First-principles data

When K3BAsP (space group Cc) is calculated with r2SCAN+D3(BJ)-ATM, the volume is 29.3 Å³ per atom. We ran GGA-PBEsol on Se₃TeZn₄ (space group Pmm2) and found that its volume is 23.7 Å³ per atom. We ran rev-vdW-DF2 on 1T-NbTe₂ and found that its volume is 27.5 Å³ per atom. In the lab, NbTe2 (C2/m) shows a volume of 26.20 Å³/atom (diffraction). When Cu₂S₃Sn (space group Imm2) (-1% isotropic strain within the (001) plane) is calculated with GGA-PBEsol, the volume is 19.4 Å³ per atom. In experiments on unstrained Cu2S3Sn (Cc), the volume is 20.11 Å³/atom (diffraction). We ran GGA-PBEsol on Rb2HSeI (space group P21/m) and found that its volume is 36.1 Å³ per atom. When AsBaSbSrZn (space group Pm) is calculated with r²SCAN, the volume is 33.3 Å³ per atom. When Al₂Co₃Mo₃ (space group R32) (under 8 GPa pressure) is calculated with PET-OMat-S (machine-learned potential), the volume is 13.0 Å³ per atom. When HfLa₂Y (space group Pmmm) is calculated with MS0, the volume is 30.6 Å³ per atom. We ran r²SCAN on AuCaRbS₂ (space group Cmme) and found that its volume is 29.8 Å³ per atom. We ran vdW-DF3-opt1 on Zr2PtS4Se2 (space group P3m1) and found that its volume is 21.7 Å³ per atom. We ran HISS on CoCuPt₂ (space group Pmmm) and found that its volume is 13.9 Å³ per atom. We ran PET-OMat-S (machine-learned potential) on Al₂Ir₂NiPt (space group P4mm) and found that its volume is 13.6 Å³ per atom. We ran BEEF-vdW on zircon-type LuPO4 (space group I41/amd) and found that its volume is 11.9 Å³ per atom. In the lab, it shows a volume of 11.44 Å³/atom (298 K, diffraction). We ran GGA-PBEsol on Cd₄S₇SeZn₄ (space group P3m1) and found that its volume is 22.2 Å³ per atom. When Ag₂Mo₂RhRu₃ (space group Amm2) is calculated with HSE03+SOC, the volume is 14.7 Å³ per atom. We ran SCAN on HfPd₂Pt (space group P4/mmm) and found that its volume is 15.5 Å³ per atom.